DFT results

dimorphite (As4S3) [Pnma] / r2SCAN+D4 / average volume per atom 27 Å3/atom [experimental value: volume 26.08 Å³/atom (diffraction)]
K2Mn3F12 [R-3m], transition: Curie / r2SCAN+U fit to orders, mean field / mean-field Curie temperature from energy mapping 343 K
K2TiSe3 [Cmc21] / DFT (PBE) / calculated density 3.23 g/cm³ / cohesive energy per atom 3.73 eV atom⁻¹
PrSiB3 [I-4m2] / DFT (PBE) / heat of formation -0.5 eV atom⁻¹
Li3LaSb2 [P-3m1] / DFT (PBE) / average volume per atom 23 Å3/atom
Na8Li25F33 [P-3m1] / r2SCAN+rVV10 / heat of formation -3.1 eV atom⁻¹
NbSeBr [P21/m] / r2SCAN+rVV10 / magnetization M 0.0 μB per atom
Na3VO2(HIO6)·5H2O [P-1] / HSE06 hybrid DFT / computed E_gap 4.6 eV
LiSrC2N [P1], no spin / r2SCAN meta-GGA / average volume per atom 15 Å3/atom
Cs3Lu5Sb6 [F222] / r2SCAN+rVV10 / average volume per atom 42 Å3/atom
Cs2SnI3Br3 [Fmm2] / r2SCAN+rVV10 / average volume per atom 39 Å3/atom
Ni3HgN [Pm-3m] / r2SCAN meta-GGA / heat of formation 0.0 eV atom⁻¹
LiNbN2 [R-3m] / PBEsol, harmonic / lowest Γ-point optical phonon frequency (PBEsol, negative if imaginary) 73 cm⁻¹ / GGA-PBEsol frequency of the top Gamma-point phonon excluding the LO shift 658 cm⁻¹ / lowest cell-doubling zone-boundary phonon frequency from PBEsol (imaginary frequencies given as negative) -76 cm⁻¹ / PBEsol frequency of the most unstable phonon mode (negative, or 0 if no mode is unstable) -76 cm⁻¹ / PBEsol highest phonon frequency ω_max 692 cm⁻¹
Fe3AuB2 [P6/mmm] / r2SCAN meta-GGA / highest magnetic moment on any atom 2.04 μB / magnetisation μ0M 0.00 T / magnitude of the spin polarization at the Fermi level 0.0 % / energy change from FM to the most stable non-FM ordering -6 meV per magnetic atom
BaHfN2 [P4/nmm], (100)-oriented surface, against: water / band alignment (HSE06, as a correction to r2SCAN) / CBM energy above the H⁺/H₂ level at pH 7 (HSE06) 3.07 eV / depth of the valence band edge below the water oxidation level at pH 7 with the HSE06 hybrid functional -1.99 eV / HSE06 minimum band-edge margin for overall water splitting at neutral pH -1.99 eV
AcAu2 [P6/mmm] / r2SCAN meta-GGA / average volume per atom 26 Å3/atom
RbTaSe3 [Cmc21] / r2SCAN+rVV10 / calculated density 5.88 g/cm³ / ΔE vs. competing phases -17 meV/atom / cohesive energy per atom 4.58 eV atom⁻¹
Gd6S11 [Pm] / DFT (PBE) / computed E_gap 0.7 eV
Sr2PI [R-3m] / a fit to the RPA's screening (on r2SCAN's bands) / screening wave vector 1.18 Å⁻¹
Zr3NiPd2 [Cmcm] / r2SCAN meta-GGA / average volume per atom 18 Å3/atom
CoNi5Ir [P1] / r2SCAN meta-GGA / computed E_gap 0.0 eV
LiCoVO4 [Imma] / r2SCAN+U / spin polarisation of the current along its most favourable direction 0.0 % / largest altermagnetic splitting between spin-up and spin-down bands 0.00 eV / avg. altermagnetic splitting ΔE_avg 0.000 eV / stabilization energy of the best altermagnetic state over the best non-altermagnetic state -2.9 meV per magnetic atom
Y2NI2F [Pccm] / r2SCAN+D4 / heat of formation -2.5 eV atom⁻¹
Ti2Cd7B2 [P-6m2] / r2SCAN meta-GGA / bulk modulus 62 GPa
Co2P [Amm2] / r2SCAN+rVV10 / calculated density 7.81 g/cm³ / ΔE vs. competing phases 57 meV/atom / cohesive energy per atom 4.92 eV atom⁻¹ / density of states at the Fermi level 0.55 per eV per atom [experimental value: Co2P (Pnma): density 7.4 g/cm³ (pycnometry)]
GdO(OH) [Pnma] / r2SCAN meta-GGA / average volume per atom 10 Å3/atom
InMo3Te3 [P63/m] / r2SCAN+rVV10 / calculated density 7.35 g/cm³ / cohesive energy per atom 4.30 eV atom⁻¹
RbLuTiO4 [P4/nmm] / HSE06 hybrid DFT / heat of formation -3.0 eV atom⁻¹
Hg7Si16O32Cl14 [P-1] / r2SCAN+rVV10 / heat of formation -2.3 eV atom⁻¹
MgP4 [P21/c] / evGW0 from r2SCAN / smallest direct gap from eigenvalue self-consistent GW0 1.67 eV
LiYVO4 [P4/nmm] / r2SCAN+U / calculated density 4.54 g/cm³ / ΔE vs. competing phases 73 meV/atom
YSn [I41/amd] / r2SCAN meta-GGA / magnetization M 0.0 μB per atom